Calculated properties

According to MACE-MPA-0 (machine-learned potential), Fe$_3$CoPdNi (space group #38) (uniaxially strained by -0.75% along [001]) has a cell volume per atom of 12.3 Å³ per atom.
At the PET-OMAD-S (machine-learned potential) level, B82 Ni$_2$In shows a cell volume per atom of 13.5 Å³ per atom. When it is measured, the volume is 12.97 Å³/atom (diffraction).
At the PET-OMat-S (machine-learned potential) level, Cu5NiSn2 (space group Pmm2) (+1.2% uniaxial strain along [001]) shows a cell volume per atom of 14.2 Å³ per atom.
At the LDA level, GeGa$_2$Te$_4$ (space group #166) shows a cell volume per atom of 25.9 Å³ per atom.